DFT results

According to r²SCAN, Nb5Cr4Fe (P4/mmm) has a lattice parameter a of 3.099 angstrom, a c lattice constant of 15.42 angstrom, a density ρ of 8.164 g/cc, a nearest-neighbor distance averaged over all atoms of 2.676 angstrom and a shortest interatomic contact of 2.665 angstrom.

At the PBEsol level, Mn2YB2 (I4/mmm) shows a lattice parameter a of 3.428 angstrom, a c lattice constant of 9.818 angstrom, a density ρ of 6.343 g/cc, a nearest-neighbor distance averaged over all atoms of 2.233 angstrom and a shortest interatomic contact of 2.113 angstrom.

According to r²SCAN, RaB2PbO6 (R-3) has a lattice parameter a of 5.150 angstrom and a c lattice constant of 18.60 angstrom.

According to r²SCAN, substitutional barium on the strontium site (8-fold site) in monoclinic Sr2SiO4 (1 in 8) has a lattice parameter a of 5.709 angstrom, a b lattice parameter of 7.142 angstrom, a c lattice constant of 11.17 angstrom, a mean distance between the dopant and its 8 nearest neighbours of 2.730 angstrom and a lattice volume change on a per-atom basis of 2.400 %.

At the r²SCAN level, substitutional sulfur on the oxygen site (3-fold site) in CuCaO2 (Cmcm) (1 in 16) shows a lattice parameter a of 3.370 angstrom, a b lattice parameter of 15.78 angstrom, a c lattice constant of 3.928 angstrom, a mean distance between the dopant and its 3 nearest neighbours of 2.087 angstrom and a lattice volume change on a per-atom basis of 4.765 %.

At the r²SCAN level, BiLiCs2 (Cmcm) shows a lattice parameter a of 11.88 angstrom, a b lattice parameter of 9.023 angstrom and a c lattice constant of 6.878 angstrom.

According to r²SCAN, substitutional selenium on the tellurium site (next to 1 Ag and 2 In) in In5AgTe8 (P-42m) (1 in 16) has a lattice parameter a of 6.256 angstrom, a c lattice constant of 12.73 angstrom, a mean distance between the dopant and its 3 nearest neighbours of 2.635 angstrom and a lattice volume change on a per-atom basis of -1.200 %.

According to r²SCAN, Cu3AuPd (C2/c) has a lattice parameter a of 4.484 angstrom, a b lattice parameter of 13.75 angstrom, a c lattice constant of 4.488 angstrom, a density ρ of 12.20 g/cc, a nearest-neighbor distance averaged over all atoms of 2.609 angstrom and a conventional-cell β of 103.5 deg.

According to r²SCAN, substitutional zinc on the palladium site in Ga2Pd3Ba (P6/mmm) (1 in 18) has a lattice parameter a of 5.820 angstrom, a c lattice constant of 3.954 angstrom, a mean distance between the dopant and its 8 nearest neighbours of 2.717 angstrom and a lattice volume change on a per-atom basis of 0.419 %.

At the PBEsol level, a (110) film of MgSc3In2 (about 8 Å thick) shows a lattice parameter a of 4.995 angstrom, a b lattice parameter of 10.47 angstrom, a nearest-neighbor distance averaged over all atoms of 2.998 angstrom and a distance between the outermost atomic planes of 5.302 angstrom.

At the r²SCAN+D3(BJ) level, TaSn2TiS8 (P2/m) shows a lattice parameter a of 5.808 angstrom, a b lattice parameter of 3.520 angstrom, a c lattice constant of 12.69 angstrom, a density ρ of 4.624 g/cc, a nearest-neighbor distance averaged over all atoms of 2.471 angstrom and a conventional-cell β of 90.22 deg.

According to PBEsol, CoFeCuGe2 (Pmma) has a lattice parameter a of 4.893 angstrom, a b lattice parameter of 3.856 angstrom, a c lattice constant of 6.587 angstrom, a density ρ of 8.647 g/cc, a nearest-neighbor distance averaged over all atoms of 2.373 angstrom and a mean separation ⟨d⟩ between germanium and its 6 closest neighbors of 2.423 angstrom.

According to r²SCAN, Pt2AgSe4 (I41/amd) has a lattice parameter a of 7.619 angstrom and a c lattice constant of 10.76 angstrom.

According to r²SCAN, substitutional niobium on the titanium site (site 1 of 3) in VTa4Ti3C4 (P3m1) (1 in 12) has a lattice parameter a of 3.065 angstrom, a c lattice constant of 19.50 angstrom, a mean distance between the dopant and its 3 nearest neighbours of 2.182 angstrom and a lattice volume change on a per-atom basis of 0.261 %.

At the r²SCAN level, substitutional iron on the palladium site in B2 InPd (1 in 16) shows a lattice parameter a of 3.264 angstrom, a mean distance between the dopant and its 8 nearest neighbours of 2.800 angstrom and a lattice volume change on a per-atom basis of -0.342 %.

According to HSE06, Se substituting for Te (site 2 of 2) in Mg2Cd2STe3 (C2) (1 in 12) has a lattice parameter a of 14.05 angstrom, a b lattice parameter of 6.294 angstrom, a c lattice constant of 6.298 angstrom, a mean distance between the dopant and its 4 nearest neighbours of 2.679 angstrom and a lattice volume change on a per-atom basis of -1.347 %.

At the r²SCAN+D3(BJ) level, substitutional phosphorus on the sulfur site in MoSTe (Pnma) (1 in 8) shows a lattice parameter a of 13.76 angstrom, a b lattice parameter of 3.361 angstrom, a c lattice constant of 5.744 angstrom, a mean distance between the dopant and its 3 nearest neighbours of 2.382 angstrom and a lattice volume change on a per-atom basis of -0.199 %.

At the r²SCAN level, NbBe3 (R-3m) shows a lattice parameter a of 4.561 angstrom and a c lattice constant of 21.01 angstrom. In the lab, it shows a = 4.561, c = 21.05 Å (hR12).

According to r²SCAN, FeCd4OSe4 (I-4) has a lattice parameter a of 9.121 angstrom and a c lattice constant of 5.910 angstrom.

At the r²SCAN level, substitutional phosphorus on the antimony site (site 1 of 6) in AlGaIn4Sb6 (Pmm2) (1 in 12) shows a lattice parameter a of 5.800 angstrom, a b lattice parameter of 5.277 angstrom, a c lattice constant of 10.15 angstrom, a mean distance between the dopant and its 8 nearest neighbours of 3.073 angstrom and a lattice volume change on a per-atom basis of -1.163 %.

According to r²SCAN, InScGe2O7 (C2) has a lattice parameter a of 6.658 angstrom, a b lattice parameter of 8.752 angstrom and a c lattice constant of 4.924 angstrom.

At the r²SCAN level, PtSrRa2O6 (Fm-3m) shows a lattice parameter a of 8.653 angstrom, a density ρ of 8.518 g/cc, a nearest-neighbor distance averaged over all atoms of 2.215 angstrom and a shortest interatomic contact of 1.948 angstrom.

At the r²SCAN level, substitutional manganese on the copper site in Al6CuIr (P4/mmm) (1 in 4) shows a lattice parameter a of 3.867 angstrom, a c lattice constant of 7.731 angstrom, a mean distance between the dopant and its 12 nearest neighbours of 2.749 angstrom and a lattice volume change on a per-atom basis of -0.232 %.

At the r²SCAN level, substitutional boron on the silicon site in wurtz-kesterite ZnCu2SiS4 (1 in 4) shows a lattice parameter a of 6.074 angstrom, a b lattice parameter of 6.313 angstrom, a c lattice constant of 9.499 angstrom, a mean distance between the dopant and its 4 nearest neighbours of 1.955 angstrom and a lattice volume change on a per-atom basis of -2.386 %.

According to HSE06, substitutional vanadium on the tin site in ordered Sr0.5Ca0.5SnO3 (Pmn21) (1 in 8) has a lattice parameter a of 7.948 angstrom, a b lattice parameter of 5.663 angstrom, a c lattice constant of 5.586 angstrom, a mean distance between the dopant and its 6 nearest neighbours of 1.960 angstrom and a lattice volume change on a per-atom basis of -1.641 %.

At the r²SCAN level, substitutional chlorine on the phosphorus site in ordered Hf0.5Zr0.5As0.5P0.5 (P-6m2) (1 in 8) shows a lattice parameter a of 3.753 angstrom, a c lattice constant of 12.57 angstrom, a mean distance between the dopant and its 6 nearest neighbours of 2.713 angstrom and a lattice volume change on a per-atom basis of 0.379 %.

According to r²SCAN, B2 GaRh has a lattice parameter a of 3.005 angstrom. Measurements on it find a = 3.006 Å (B2).

At the HSE06 level, TiSnTe4 (I-4) shows a lattice parameter a of 6.336 angstrom and a c lattice constant of 11.35 angstrom.

At the r²SCAN level, substitutional bismuth on the scandium site (12-fold site) in Sc3AsTe (P21/m) (1 in 18) shows a lattice parameter a of 6.614 angstrom, a b lattice parameter of 3.947 angstrom, a c lattice constant of 8.895 angstrom, a mean distance between the dopant and its 12 nearest neighbours of 3.338 angstrom and a lattice volume change on a per-atom basis of 1.576 %.

At the HSE06 level, WLi2O4(IV) shows a lattice parameter a of 9.799 angstrom, a b lattice parameter of 5.916 angstrom, a c lattice constant of 5.003 angstrom, a density ρ of 5.995 g/cc, a nearest-neighbor distance averaged over all atoms of 1.866 angstrom and a conventional-cell β of 91.43 deg. Measurements on it find a = 9.753, b = 5.954, c = 4.994 Å (diffraction structure determination, on the paper's own axes).

At the r²SCAN level, substitutional tin on the antimony site in Hf3Sb (P1) (1 in 8) shows a lattice parameter a of 5.671 angstrom, a b lattice parameter of 8.413 angstrom, a c lattice constant of 8.417 angstrom, a mean distance between the dopant and its 9 nearest neighbours of 2.946 angstrom and a lattice volume change on a per-atom basis of 0.193 %.

At the PBEsol level, Ba2CaTaO6 (C2/m) shows a lattice parameter a of 10.31 angstrom, a b lattice parameter of 5.940 angstrom, a c lattice constant of 6.016 angstrom, a density ρ of 6.532 g/cc, a nearest-neighbor distance averaged over all atoms of 2.151 angstrom and a conventional-cell β of 125.3 deg.